First-principles data

Task: estimate the DFT-r2SCAN result for Gd3RbTl2S6 (C2/m, no. 12) (remark: without LO-TO splitting).
Answer: top zone-centre optical mode 266 cm-1

Task: estimate the HISS result for NbAuPd (Cmme, no. 67).
Answer: volume 17 Å³ per atom

Task: estimate the DFT-PBEsol result for V2CN (P3m1, no. 156) (fixed Ta2CN cell).
Answer: net magnetization 0.3 μ_B/atom

Q: What does DFT (LDA) give for TaRu2Si (P4/mmm, no. 123) (fixed WRu2Si cell)?
A: The computed VBM–CBM gap is 0.0 eV.

Task: estimate the PET-OMAD-S (machine-learned potential) result for In2BPSb2 (I-4m2).
Answer: elastic tensor component C44 37.02 GPa, Poisson's ratio (Hill) 0.311, Vickers hardness (empirical model) 4.067 GPa, polycrystalline longitudinal elastic wave velocity v_l 4.182 km/s, transverse wave speed c_T in a polycrystalline solid 2.191 km/s and elastic Debye temperature θ_D 248.2 K

Task: estimate the B3PW91 result for ordered In0.5Al0.5P0.5Sb0.5 (Pmc21, no. 26).
Answer: computed VBM–CBM gap 1.4 eV

Q: What does MGGAC give for SrMgAsH (P3m1, no. 156)?
A: The computed VBM–CBM gap is 2.6 eV.

Task: estimate the DFT-r2SCAN result for Cu2NiPbO4 (P2/m, no. 10) (remark: not the ground state).
Answer: mean bond length between the Pb site and its 6 nearest neighbours 2.205 angstrom

Task: estimate the BEEF-vdW result for Pb4CdTeSe4 (I4/m, no. 87) (remark: doubtful: the cell and its end members may not have kept one structure).
Answer: excess enthalpy over a mechanical mixture of I4/m Pb4CdTe5 and I4/m Pb4CdSe5 9.647 meV atom⁻¹

Q: What does MEAM (force field) give for Pt2Cu3 (R-3m) (+2.4% biaxial strain in the (0001) plane, other dimensions held)?
A: The strain energy is 20.99 meV atom⁻¹ and the direction-averaged in-plane stress σ_ip (positive for tension) is 9.598 GPa.

Q: What does DFT-HSE06 give for MgZnCdBeSe4 (I-4, no. 82)?
A: The lowest optical-branch frequency at the BZ center (negative for an imaginary mode) is 67.51 cm-1.

Q: What does DFT-HSE06 give for NbVF6 (I4/mmm, no. 139) ((001) plane strained biaxially by +3%)?
A: The volume is 17 Å³ per atom.

Q: What does DFT-HSE06 give for YHfNi4Ga2 (P-6m2, no. 187)?
A: The computed VBM–CBM gap is 0.0 eV.

Q: What does DFT-PBEsol give for Ag2CdGeTe2Se2 (C2) (remark: doubtful: the gap is so narrow that the bands may be crossed or inverted)?
A: The computed lowest direct bandgap is 0.052 eV.

Task: estimate the N12 result for Sc2PN (R-3m, no. 166).
Answer: ΔE_f -1.4 eV/atom

Task: estimate the DFT-r2SCAN result for GePb3C3Sn (Amm2, no. 38).
Answer: volume 21 Å³ per atom

Task: estimate the TASK result for Cd2HgS2Te (P3m1, no. 156) (remark: doubtful: the gap is so narrow that the bands may be inverted).
Answer: directionally averaged hole effective mass (harmonic mean) 0.215 mₑ

Q: What does r2SCAN+D3(BJ) give for LaLuTa2O8 (C2)?
A: The ΔE_f is -3.5 eV/atom.

Task: estimate the MACE-MPA-0 (machine-learned potential) result for Pt2Mo-type VNi2 (Immm, no. 71) ((010) plane strained biaxially by -1.6%).
Answer: volume 11 Å³ per atom
Experiment gives unstrained VNi2 (Immm) a volume of 11.57 Å³/atom (diffraction).

Q: What does DFT-PBEsol give for BaV2PdO8 (P-3, no. 147)?
A: The lowest optical-branch frequency at the BZ center (negative for an imaginary mode) is 70.71 cm-1, the average electronic part of the relative permittivity is 5.704, the static refractive index n(0) averaged over directions is 2.388 and the signed birefringence (n_ε − n_ω) is -0.293.

Task: estimate the DFT-r2SCAN result for TaOs3 (Pm-3m).
Answer: volume 15 Å³ per atom

Q: What does DFT-PBEsol give for ordered Cs1.5Rb0.5Te (P-4m2, no. 115) ((001) plane strained biaxially by -1.5%)?
A: The volume is 54 Å³ per atom.

Q: What does DFT-PBEsol give for PtPd6Cu (Fm-3m, no. 225)?
A: The bulk elastic modulus is 212 GPa.

Q: What does MS2 give for ω-zirconium (P6/mmm, no. 191)?
A: The DOS within ~0.2 eV of E_F is 0.937 states/eV per atom and the average Fermi velocity is 3.256 10⁵ m/s.